At the HSE06@PBE level, AlBN2 in Cm (-0.8% equibiaxial strain in (100)) shows a theoretical minimum vertical band gap of 4.988 eV. At the GGA-PBEsol level, Ca3NCl3 in Pm-3m shows a V/N of 21.5 A^3/atom. According to PET-OMat-S (machine-learned potential), PtCoNiPdSi8 in R3m has a bulk modulus of 145 GPa. At the GGA-PBE level, Ba3Pb3P4S16 in C2/m shows a harmonic mean of the directional hole effective masses of 1.102 mₑ. According to GGA-PBEsol, FeRhNiAl in Pmmm (in the FeRhPtAl lattice) has a density of electronic states g(E) within roughly 0.2 eV on either side of the Fermi level of 1.002 states/eV per atom, an average Fermi velocity of 2.331 10⁵ m/s, a spin polarisation of the electronic states near the Fermi level of -71.47 % and a largest on-site spin moment of 2.969 Bohr magnetons. According to GGA-PBE, BaPbSO6 in F-43m has a bulk modulus of 84 GPa. At the GGA-PBE level, ordered PtGe0.5Si0.5 in P4/mmm shows a D_calc of 12.82 g/cm^3, a mean nearest-neighbour (NN) spacing of 2.667 Å, a lattice parameter a of 2.989 Å, a unit-cell parameter c of 7.118 Å and an average Pt-site bond length (13 nearest neighbors) of 2.850 Å. At the revTPSS level, Sr3HfZr2O9 in P4/mmm (in the Sr3HfTi2O9 lattice) shows a theoretical minimum vertical band gap of 3.754 eV. At the GGA-PBE level, NiMn2SnO6 in R3 (remark: not the ground state; doubtful) shows a net magnetization of 0.96 μB/atom. At the vdW-DF2 level, TiSi (titanium monosilicide) in Cmmm shows a density of electronic states g(E) within roughly 0.2 eV on either side of the Fermi level of 0.641 states/eV per atom. At the GGA-PBEsol level, an ultrathin sheet of TiSSe (uniaxially strained in-plane by +1.2%, normal to a shortest lattice vector) (remark: doubtful) shows a density of electronic states g(E) within roughly 0.2 eV on either side of the Fermi level of 0.205 states/eV per atom. According to GGA-PBEsol, Ga3NPAs in P3m1 has a D_calc of 5.088 g/cm^3, a mean nearest-neighbour (NN) spacing of 2.170 Å, a lattice parameter a of 3.687 Å, a unit-cell parameter c of 9.121 Å and an avg. 1NN shell distance (Ga site) of 2.241 Å. According to GGA-PBE, rutile tin dioxide has a theoretical minimum vertical band gap of 0.593 eV. When it is measured, the band gap is 3.6 eV (300 K, optical). At the GGA-PBEsol level, TaTiN2 in P-6 shows an enthalpy of formation of -1.49 eV atom⁻¹. At the LDA level, Ba6PbSnO2 in P4/mmm shows a lattice parameter a of 5.378 Å, a unit-cell parameter c of 10.76 Å, a D_calc of 6.310 g/cm^3 and a mean nearest-neighbour (NN) spacing of 2.910 Å. At the GGA-PBEsol level, ZnO (zinc oxide) in F-43m shows a lattice parameter a of 4.550 Å, a D_calc of 5.737 g/cm^3 and a mean nearest-neighbour (NN) spacing of 1.970 Å. Experimentally, ZnO (F-43m) has a = 4.463 Å (zinc blende). Experimentally, ZnO (P63mc) has a density of 5.606 g/cm³ (bulk). According to MACE-MPA-0+D3(BJ) (machine-learned potential), ordered InP0.125As0.875 in I-42m has a V/N of 28.3 A^3/atom. According to PET-OMat-S (machine-learned potential), InAl5P2As4 in Pmm2 has a bulk modulus of 68 GPa. At the GGA-PBEsol level, fcc silver shows a density of electronic states g(E) within roughly 0.2 eV on either side of the Fermi level of 0.263 states/eV per atom, an average Fermi velocity of 14.18 10⁵ m/s, a Voigt–Reuss–Hill shear modulus of 34.85 GPa, a VRH-averaged elastic modulus E of 95.26 GPa, an elastic stiffness c11 of 143.6 GPa and an elastic stiffness c12 of 106.5 GPa. Experimentally, it has a shear modulus of 27 GPa, a Young's modulus of 82.7 GPa (293 K, isotropic aggregate), a C11 of 122.2 GPa (fcc, single crystal, 298 K, adiabatic) and a C12 of 93.4 GPa (single crystal, 293 K). At the rev-vdW-DF2 level, Pb2AsI in Amm2 (at 3 GPa) shows a maximum first-shell bond length around lead of 3.227 Å and a volume change of -8.697 %. At the GGA-PBEsol level, Co4Cu3 in P3m1 (+3% [1-100]/[11-20] shear strain) shows a net magnetization of 0.88 μB/atom. According to GGA-PBEsol, Nb3ZrO8 in I-42m (+0.75% equibiaxial strain in (110)) (remark: doubtful: the cells may differ in a second way, such as a distortion that only some of them made, so their differences needn't come from the stated change) has a density of electronic states g(E) within roughly 0.4 eV on either side of the Fermi level of 0.685 states/eV per atom, a strain energy per atom of -1.200 meV per atom and an average in-plane stress (tensile positive) of -2.722 GPa. At the r²SCAN level, anatase-type zirconia (+1% equibiaxial strain in (001)) shows a V/N of 14.5 A^3/atom. As measured, unstrained ZrO2 (P21/c) has a volume of 11.74 Å³/atom (diffraction). According to GGA-PBEsol, ordered Cd0.5Hg0.25Zn0.25S in Cm has a D_calc of 5.873 g/cm^3, a mean nearest-neighbour (NN) spacing of 2.419 Å, a lattice parameter a of 25.76 Å, a lattice parameter b of 3.814 Å, a unit-cell parameter c of 7.126 Å and a conventional unit cell angle β of 90.21 deg. At the MACE-MPA-0 (machine-learned potential) level, Pd2Si in P-62m shows a V/N of 14.5 A^3/atom. As measured, it has a volume of 13.94 Å³/atom (diffraction). According to GGA-PBE, Co4Ni3Cu in Pmmm (under 4 GPa pressure) has a V/N of 10.8 A^3/atom. According to HSE, ordered In0.25Ga0.75Se in P3m1 has a theoretical band gap of 1.21 eV. At the SevenNet-0 (machine-learned potential) level, InS (indium monosulfide) in I4/mcm (uniaxial strain ε = +0.75% along [001]) shows a strain energy per atom of 0.267 meV per atom and a stress along the uniaxial loading direction (positive for tension) of 0.444 GPa. According to optB86b-vdW, Sn4S2SeTe in Pm has a harmonic mean of the directional hole effective masses of 0.557 mₑ. At the revPBE+D3(BJ) level, NaCl-type cadmium selenide (rock-salt (B1) input geometry) shows a Voigt–Reuss–Hill shear modulus of 32.82 GPa, a VRH-averaged elastic modulus E of 85.29 GPa, an elastic stiffness c11 of 135.2 GPa, an elastic stiffness c12 of 38.80 GPa, an elastic stiffness c44 of 25.26 GPa and a Hill-averaged Poisson ratio of 0.300. Experimentally, CdSe (P63mc) has a shear modulus of 15.3 GPa, a Young's modulus of 42 GPa and a Poisson's ratio of 0.37. According to r²SCAN, Sn2Ge2TeO in P4mm has a density of electronic states g(E) within roughly 0.2 eV on either side of the Fermi level of 0.489 states/eV per atom. According to SevenNet-l3i5 (machine-learned potential), Hf3NbN4 in Pm-3m has a bulk modulus of 271 GPa.